Calculated properties

Compound & Symmetry & experimental value & Method & Cell volume per atom [Å3/atom] \\
\hline
SrCu5 & F-43m & SrCu5 (P6/mmm): volume 16.21 Å³/atom (diffraction) & HSE06 & 16.1 \\